[r2SCAN] FeMnBr4, ultrathin sheet, +1% in-plane uniaxial strain perpendicular to the shortest lattice vector (remark: doubtful: the run may have ended in a false, metastable or unconverged electronic or spin state): calculated band gap = 0.00 eV
[B3LYP] RbNbO3 (space group P4mm), on the lattice of KNbO3: calculated band gap = 3.24 eV
[PBE0@PBE] beta-tin nitride (space group P63/m, no. 176), uniaxially strained by -4.5% along [0001]: calculated band gap = 1.91 eV; vs experimental value: unstrained Sn3N4 (γ, spinel, Fd-3m): band gap 1.55 eV
[r2SCAN] m-zirconium dioxide, +1.5% strain along [010], no Poisson relaxation: calculated band gap = 4.13 eV; vs experimental value: unstrained ZrO2 (P21/c): band gap 5.5 eV
[r²SCAN+D3(BJ)] Ge3SiO8 (space group R-3), +1.2% biaxial strain in the (0001) plane: calculated band gap = 2.06 eV
[HSE06@PBE] AlIn3O6 (space group R3, no. 146), biaxial ε_∥ = -2.4%, (0001) plane: calculated band gap = 3.53 eV
[HSE06@PBE] Cs2Pb2Cl3Br3 (space group P-4m2): calculated band gap = 2.19 eV; vs experimental value: CsPbBr1.5Cl1.5 (alloy, Pnma): band gap 2.6 eV (diffuse reflectance)
[LDA] SnSiS2Se2, ultrathin sheet, ε_biax = +3% in plane (remark: doubtful: the gap is so narrow that the bands may be crossed or inverted): calculated band gap = 0.11 eV
[PBEsol] ZrSnS4, sheet: calculated band gap = 0.21 eV
[GLLB-SC] defect chalcopyrite CdGa2Te4 (space group I-4), +1.5% uniaxial strain along [001]: calculated band gap = 1.71 eV
[HSE06] AlInCu2O4 (space group P-3m1, no. 164): calculated band gap = 1.97 eV
[PBE] SnSrS3 (space group Pnma, no. 62), uniaxially strained by +4.5% along [100]: calculated band gap = 0.98 eV